A neutral hydrogen vacancy in KHBr2 [P6_3/mmc, hexagonal] (supercell of 32 atoms) was studied in HSE06, where its mean outward displacement of first-shell atoms from the defect site equals -0.277 Å and its largest host-atom relaxation distance equals 0.277 Å. Within r2SCAN, a neutral gold vacancy (site 3 of 3) in Sr2Au3Ag [Cm, monoclinic] (supercell of 24 atoms) is found to have a mean outward displacement of first-shell atoms from the defect site of -0.006 Å and a largest host-atom relaxation distance of 0.089 Å. Within LDA, ordered Ta0.5Nb0.5Co [P2_1/m, monoclinic] is found to have a calculated band gap of 0.00 eV. Ta5CdS12 [P3, trigonal] (distant dopant pair) was studied in r2SCAN-L (remark: doubtful: it includes the strain energy of another functional's geometry), where its pair binding energy (negative = bound) equals -1.135 eV. Ti substituting for Co in D019 WCo3 [P63/mmc] (1 in 18) was studied in PBEsol, where its a-axis lattice constant equals 5.086 Å, its c-axis length equals 4.080 Å, its average bond length at the dopant site (12 nearest neighbors) equals 2.572 Å and its change in average atomic volume equals 2.182 %. A neutral Pd vacancy (next to 4 Pd and 8 Pt) in IrPt4Pd3 [C2/m] (32-atom cell, from the pure elements) was studied in r2SCAN+D3(BJ)+SOC (remark: doubtful: it includes the strain energy of another functional's geometry), where its formation energy E_f equals 1.44 eV. La2Pd6Al(10-11) [R-3m, rhombohedral] (d_slab = 9.6 Å) was studied in optB86b-vdW (remark: doubtful: it includes the strain energy of another functional's geometry), where its specific surface energy equals 1.34 J m⁻². Within r2SCAN+SOC, a neutral niobium vacancy (site 1 of 2) in TaNb2WSe8 [Pmm2, orthorhombic] (supercell of 48 atoms) is found to have a D(E) averaged from about 0.4 eV below to about 0.4 eV above E_F of 0.437 states/eV per atom. Sn2GeTeSe3 [Cm, monoclinic] was studied in PBEsol, where its polycrystalline longitudinal sound velocity equals 3.326 km/s, its speed of sound (shear waves, polycrystal) equals 1.604 km/s and its Θ_D (elastic) equals 180.7 K. Aluminum incorporated on the silicon sublattice in MgScAu2Si2 [Amm2, orthorhombic] (1 in every 8 substituted) was studied in MACE-MPA-0 (machine-learned potential), where its substitution energy equals -0.08 eV. Hf4AlP(100) [I422, tetragonal] (d_slab = 9.8 Å) was studied in r2SCAN, where its mean distance to the closest neighbouring atom equals 2.678 Å, its z_max − z_min of the slab's atomic positions equals 8.226 Å and its smallest interatomic separation equals 2.591 Å. Bismuth incorporated on the tellurium sublattice (site 5 of 6) in ordered Cd0.375Zn0.625Te [Pmm2, orthorhombic] (1 in every 16 substituted) was studied in TM (remark: doubtful: it includes the strain energy of another functional's geometry), where its substitution energy equals 1.81 eV. Within rev-vdW-DF2, BaGa3Al(100) [I4mm, tetragonal] (d_slab = 9.1 Å) is found to have a work function Φ of 3.63 eV. As measured, undoped LiNbO3 (R3c) has an optical gap of 3.78 eV. Vanadium incorporated on the niobium sublattice in rhombohedral lithium niobate [R3c, rhombohedral] (1 in every 8 substituted) was studied in HSE06, where its calculated largest energy gap near the Fermi level equals 4.549 eV and its calculated energy gap between occupied and unoccupied states equals 4.549 eV. Within PBEsol, CaLaZn(110) [I4mm, tetragonal] (d_slab = 5.1 Å) is found to have a D(E) averaged from about 0.2 eV below to about 0.2 eV above E_F of 1.248 states/eV per atom. Within r2SCAN+D3(BJ)-ATM, lutetium incorporated on the calcium sublattice (4-fold site) in Ca2LaTaO6 [Pc, monoclinic] (1 in every 8 substituted) is found to have a calculated largest energy gap near the Fermi level of 4.598 eV and a calculated energy gap between occupied and unoccupied states of 0.000 eV. Ti2NbSn(110) [Ama2, orthorhombic] (d_slab = 8.5 Å) was studied in HSE06, where its D(E) averaged from about 0.2 eV below to about 0.2 eV above E_F equals 0.783 states/eV per atom. A neutral cesium vacancy in Cs2KRhCl6 [Fm-3m, cubic] (supercell of 40 atoms) was studied in r2SCAN, where its calculated largest energy gap near the Fermi level equals 1.958 eV and its calculated energy gap between occupied and unoccupied states equals 0.000 eV. Within PET-OMat-S (machine-learned potential), CoNi3Cu2 [P-3m1, trigonal] is found to have an enthalpy of formation of 0.04 eV atom⁻¹. Within PBEsol, ordered Sn0.4Ge0.2Si0.4 [C2/m, monoclinic] (remark: without LO-TO splitting) is found to have a highest optical phonon frequency at Γ of 461 cm-1. Measurements on bulk U2Ni2Sn (P4/mbm) find a band gap of 0 eV (a metal, no gap). U2Ni2Sn(100) [P4/mbm, tetragonal] (d_slab = 10.0 Å) was studied in LDA, where its calculated band gap equals 0.00 eV. Te substituting for Se (site 1 of 2) in Sc5SbSe4 [C2/m] (1 in 12) was studied in r2SCAN, where its a-axis lattice constant equals 6.840 Å, its lattice parameter b equals 19.72 Å, its c-axis length equals 3.937 Å, its average bond length at the dopant site (6 nearest neighbors) equals 2.948 Å and its change in average atomic volume equals 1.542 %. Within HSEsol, RbCuO2(100) [C2/c, monoclinic] (d_slab = 15.9 Å) is found to have an E_vac − E_VBM of 6.19 eV. Chlorine incorporated on the selenium sublattice (3-fold site) in RbTlCdSe2 [C2/m, monoclinic] (1 in every 12 substituted) was studied in HSE06, where its calculated largest energy gap near the Fermi level equals 1.959 eV and its calculated energy gap between occupied and unoccupied states equals 0.000 eV.